C4H14N2O6S2Zn (C2/c): calculated and measured properties

Volume
- experiment: 9.91 Å³/atom (296 K, diffraction)
- calculated, r²SCAN+rVV10: 9.72 Å³/atom